DFT results

- Pb2MgZnTe4 in Pmmm: r2SCAN+rVV10 density of states within about 0.2 eV of the Fermi level 0.181 states/eV per atom
- LaCoGa6 in P4/mmm: rev-vdW-DF2 density of states within about 0.2 eV of the Fermi level 0.420 states/eV per atom
- Cd6Zn in R-3: PBEsol (remark: doubtful) density of states within about 0.2 eV of the Fermi level 0.384 states/eV per atom
- TiAlCo2 in P4/mmm: LAK (remark: doubtful) density of states within about 0.2 eV of the Fermi level 0.265 states/eV per atom, mean Fermi velocity 4.480 10⁵ m/s, spin polarisation near the Fermi level 96.80 %, largest spin moment on one atom 1.013 μB [measured: TiAlCo2 (Fm-3m): ordered moment 0.35 μB (for Co)]
- TaNi6As in P4/mmm: PBEsol density of states within about 0.2 eV of the Fermi level 0.738 states/eV per atom
- RuNiCu in Imm2, under uniaxial strain of +2.4% in the [010] direction: WC density of states within about 0.2 eV of the Fermi level 1.574 states/eV per atom, mean Fermi velocity 2.049 10⁵ m/s
- Cu3NiSe2S2 in Cmm2: WC density of states within about 0.2 eV of the Fermi level 0.771 states/eV per atom
- Sc2ZrAs3 in I4/mmm: LAK density of states within about 0.2 eV of the Fermi level 0.274 states/eV per atom
- BaCu2P2 in I4/mmm: PBEsol density of states within about 0.2 eV of the Fermi level 0.480 states/eV per atom
- Ir7Al3 in C2/m, -1% (010) biaxial strain: r2SCAN density of states within about 0.2 eV of the Fermi level 0.437 states/eV per atom, energy relative to the unstrained cell 4.252 meV/atom, mean in-plane stress, positive in tension -4.987 GPa
- Zr3IrCoNiAl3 in P-6, +3.6% (0001) biaxial strain: MS0 density of states within about 0.2 eV of the Fermi level 0.425 states/eV per atom
- SnSi8C in R3m, under 9 GPa pressure: revTPSS density of states within about 0.2 eV of the Fermi level 0.171 states/eV per atom
- GeSe in F-43m, at 2 GPa: SCAN density of states within about 0.2 eV of the Fermi level 0.232 states/eV per atom, mean Fermi velocity 4.334 10⁵ m/s
- Sc2Cr2CSi2 in C2/m, under 16 GPa pressure: PBEsol density of states within about 0.2 eV of the Fermi level 0.352 states/eV per atom
- Co2C (dicobalt carbide) in Pnnm, under uniaxial strain of -0.8% in the [001] direction: LDA density of states within about 0.2 eV of the Fermi level 0.951 states/eV per atom
- beta-plutonium sesquioxide: r2SCAN (remark: doubtful) density of states within about 0.2 eV of the Fermi level 0.842 states/eV per atom, spin polarisation near the Fermi level 100 %
- NbNi5 in F-43m, under 1.5 GPa pressure: TM density of states within about 0.2 eV of the Fermi level 0.735 states/eV per atom
- Cr6InSi in Pm-3, +1% biaxial strain in the (001) plane: r2SCAN density of states within about 0.2 eV of the Fermi level 0.637 states/eV per atom, energy relative to the unstrained cell 2.843 meV/atom, mean in-plane stress, positive in tension 3.489 GPa
- CaMgCu2Sb2 in P-3m1: PBEsol density of states within about 0.2 eV of the Fermi level 0.109 states/eV per atom
- NbTi2SSe5 in P3m1, +3% (0001) biaxial strain, out-of-plane dimension fixed: r2SCAN+rVV10 (remark: doubtful) density of states within about 0.2 eV of the Fermi level 0.457 states/eV per atom
- Bi2Te3-type indium(III) telluride, under 2 GPa pressure: r2SCAN density of states within about 0.2 eV of the Fermi level 0.213 states/eV per atom
- VPt3Zn2 in P4/mmm, +1.6% (001) biaxial strain: OFR2 density of states within about 0.2 eV of the Fermi level 0.552 states/eV per atom
- Mg3Gd2Co2 in C2/m: PBEsol density of states within about 0.2 eV of the Fermi level 0.765 states/eV per atom, spin polarisation near the Fermi level 1.99 %, largest spin moment on one atom 6.887 μB
- TaPd8 in I4/mmm: vdW-DF-C09 density of states within about 0.2 eV of the Fermi level 0.753 states/eV per atom